Simulation summary

With r²SCAN, we obtain for chalcopyrite copper aluminium diselenide [I-42d, No. 122] a V/N of 21.6 Å³ per atom. Experimentally, it has a volume of 21.54 Å³/atom (diffraction).